Relaxed structures from a DFT study of F on As's site in BAs (F-43m)

They can include metastable forms and reference structures, such as a clean host or a free molecule. Learned potentials proposed many of the starting structures, and made any amorphous part.

A periodic cell (As26B27F, charge -2, net moment 2 μB), relaxed in r2SCAN with forces of up to 0.38 eV/Å left:
54
Lattice="-7.1767 0 7.1767 0 7.1767 7.1767 -7.1767 7.1767 0" pbc="T T T"
B -4.778 2.399 2.402
B -7.166 4.805 2.406
B -9.55 7.185 2.406
B -0.074 2.496 2.509
B -4.676 7.104 2.514
As -3.582 3.596 3.588
As -5.959 6.013 3.576
As -8.34 8.394 3.574
B -7.17 2.398 4.81
B -9.556 4.797 4.798
B -4.812 4.785 4.785
B -11.957 7.181 4.809
B -7.171 7.184 4.79
B -9.57 9.541 4.785
As -5.961 3.576 6.012
As -8.361 5.993 5.993
As -3.586 5.979 5.973
As -10.78 8.39 6.011
As -5.973 8.38 5.98
As -8.374 10.766 5.973
B -4.666 2.51 7.123
B -9.551 2.397 7.186
B -11.958 4.8 7.185
B -7.17 4.779 7.193
B -9.576 7.183 7.193
B -4.776 7.181 7.184
B -7.173 9.576 7.183
B -9.548 11.982 7.202
F -13.49 7.999 7.875
As -8.346 3.576 8.399
As -10.779 6.008 8.397
As -5.971 5.98 8.379
As -8.374 8.382 8.378
As -3.578 8.376 8.374
As -10.76 10.769 8.372
As -5.978 10.775 8.374
As -8.35 13.179 8.372
B -9.57 4.786 9.546
B -7.169 7.184 9.578
B -9.564 9.586 9.586
B -11.944 11.964 9.585
As -13.156 10.751 10.75
As -8.376 5.978 10.758
As -10.774 8.377 10.754
As -5.977 8.377 10.773
As -8.355 10.777 10.771
As -10.753 13.173 10.77
B -9.57 7.194 11.962
B -11.948 9.582 11.97
B -14.337 11.954 11.956
As -8.377 8.371 13.148
As -13.159 13.144 13.14
As -10.755 10.774 13.168
B -7.167 7.177 14.334
